| Crystal | Space group | System | Functional | Result | observed |
|---|---|---|---|---|---|
| CaF2-type NiSi$_2$ | - | [001], [110] shear strain component = +3% | GGA-PBEsol | density of states within about 0.2 eV of the Fermi level 0.299 states/eV per atom; mean Fermi velocity 6.363 10⁵ m/s; Drude plasma energy (mean over directions) 5.541 eV; resistivity times mean free path, ρλ (mean over directions) 12.73 10⁻¹⁶ Ω m²; energy relative to the unstrained cell 2.779 meV/atom; shear stress 2.363 GPa | unstrained NiSi2 (Fm-3m): plasma energy 4.6 eV |
| cubic ZnS | - | - | GGA-PBE | volume 20.1 Å³ per atom | volume 20.51 Å³/atom (diffraction) |
| Al$_3$BP$_4$ | P-43m | - | GGA-PBE | calculated band gap 1.06 eV | - |
| Au | Fm-3m | (001) biaxial strain, ε$_∥$ = +2%, ε$_⊥$ = 0 | DFT-LDA | resistivity times mean free path, ρλ (in the basal plane) 8.566 10⁻¹⁶ Ω m²; resistivity times mean free path, ρλ (along c) 8.649 10⁻¹⁶ Ω m² | - |